DFT results

PBE+U predicts that EuPtSb in Pnma, No. 62 has a highest spin moment of any atom of 6.710 μ_B.
r²SCAN predicts that KTl₂NiF₆ in C2/m, No. 12 has a highest spin moment of any atom of 1.000 μ_B.
mBJ predicts that LiFeF₄ in I4₁/amd, No. 141 (at 7.5 GPa) (remark: not the ground state) has a highest spin moment of any atom of 4.317 μ_B.
GGA-PBE predicts that Cr10BGe6 in P-31m has a highest spin moment of any atom of 1.340 μ_B.
GGA-PBEsol predicts that a 2D sheet of MnI₂ (on the lattice of MgI2) has a highest spin moment of any atom of 4.349 μ_B.
r²SCAN predicts that CoRhBO₄ in Pnma, No. 62 has a highest spin moment of any atom of 2.660 μ_B.
revTPSS gives Cd₅MnSe₂Te₄ in Cm, No. 8 a highest spin moment of any atom of 4.325 μ_B.
HSEsol gives LiCrAsBr in P3m1, No. 156 a highest spin moment of any atom of 3.370 μ_B.
GGA-PBEsol gives HfVN₂ in P4/mmm, No. 123 (spins alternating (110) planes) (remark: doubtful) a highest spin moment of any atom of 1.018 μ_B.
r²SCAN gives K₂Mn₂Sn₂O₇ in P3̄1m, No. 162 a highest spin moment of any atom of 4.520 μ_B.
GGA-PBEsol gives O3-NaCrO2 in R-3m a highest spin moment of any atom of 3.045 μ_B.
Experimentally, unstrained FePS3 (monoclinic layered, C2/m) has an ordered moment of 4.52 μB (single crystal, for Fe, 2 K, single-crystal neutron diffraction). r²SCAN predicts that FePS3 in C2/m (-2.4% biaxial strain in the (001) plane) (remark: not the ground state) has a highest spin moment of any atom of 3.272 μ_B.
GGA-PBE gives BaCaMn₂O₆ in P4/mmm, No. 123 (remark: not the ground state) a highest spin moment of any atom of 2.437 μ_B.
r2SCAN+rVV10 gives Li₃Fe₃TeO₈ in R3̄m, No. 166 (+1.6% uniaxial strain along [0001], other dimensions held) a highest spin moment of any atom of 3.836 μ_B.
PBE+U predicts that SrFe2Al2O7 in C2/c has a highest spin moment of any atom of 4.220 μ_B.
HSE predicts that a 2D sheet of CrNbSe₄ (+1.2% biaxial strain in its plane) has a highest spin moment of any atom of 3.031 μ_B.